zinc-blende aluminum arsenide in F-43m, no. 216, (110) biaxial strain, ε = -1.6% by PBE0@PBE => calculated band-gap energy 2.52 eV [measured: unstrained AlAs (cubic, F-43m): band gap = 2.16 eV (indirect)]
face-centered cubic titanium by PET-MAD-S 1.6 (machine-learned potential) => speed of sound (longitudinal, polycrystalline) 5.019 km/s, transverse wave speed cT in a polycrystalline solid 2.123 km/s, Debye temperature from elastic constants 274.1 K [measured: Ti (P63/mmc): transverse speed of sound = 3.125 km/s (polycrystal, 295 K); Ti (hcp, P63/mmc): Debye temperature = 420 K (determined near 4 K); Ti (phase not stated): longitudinal speed of sound = 6070 m/s (polycrystal, 293 K, isotropic, unbounded solid)]
MgZn7S8 in P3m1, +3% biaxial strain in the (0001) plane, other dimensions held by PBE => effective mass of electrons 0.17 m0
SrMn2F10 in Pc, no. 7 by r2SCAN => maximum local spin moment 2.770 μB
Ge2InGaTe5 in P3m1, no. 156 by rVV10 => unit cell dimension a 4.270 Å, unit-cell parameter c 16.93 Å, theoretical density 6.011 g/cm^3, mean nearest-neighbour distance 2.924 Å, minimum first-shell distance around In 2.934 Å, longest In–X distance (X = first-shell neighbor) 3.173 Å
C15 ZrMo2 in Fd-3m by vdW-DF-cx => volume per atom 17.9 Å³/atom [measured: volume = 18.36 Å³/atom (diffraction)]
AlN in Fm-3m, -2% biaxial strain in the (001) plane by PET-MAD-S 1.6+D3(BJ) (machine-learned potential) => volume per atom 7.9 Å³/atom [measured: unstrained AlN (P63mc): volume = 10.43 Å³/atom (diffraction)]
Sc2InN3 in Immm, no. 71, at 4 gigapascals by LDA => calculated direct gap Eg,dir 1.553 eV
TiO2 (titanium dioxide) in Fd-3m, no. 227 by RPBE => calculated direct gap Eg,dir 3.214 eV [measured: TiO2 (anatase, I41/amd): smallest direct gap = 3.5 eV]
Pd2PSb2Br in P21 by vdW-DF => volume per atom 23.5 Å³/atom
Ruddlesden-Popper Ba2SnO4 in I4/mmm, +3% biaxial strain in the (001) plane, other dimensions held by HSE06@PBE => calculated direct gap Eg,dir 4.254 eV
MnB2 (manganese diboride) in P6/mmm, no. 191, at 15 gigapascals by PBEsol => magnetic moment per atom 0.00 μB/atom [measured: MnB2 (P6/mmm) at ambient pressure: saturation moment per atom = 0.19 μB (per Mn atom, corrected for Mn3B4 impurity)]
Lu3Co3Ga8 in Immm, no. 71 by PBE => magnetic moment per atom 0.00 μB/atom
MgLaYO4 in I4mm, no. 107 by PBEsol => effective mass of electrons 0.53 m0
Co3Cd3Al7 in P63/mmc, no. 194 by PBE => magnetic moment per atom 0.06 μB/atom
T2-MgAl2C2 in P-3m1, no. 164 by PBE => unit cell dimension a 3.390 Å, unit-cell parameter c 5.820 Å, theoretical density 2.933 g/cm^3, mean nearest-neighbour distance 2.111 Å [measured: a = 3.377, c = 5.817 Å (298 K, diffraction)]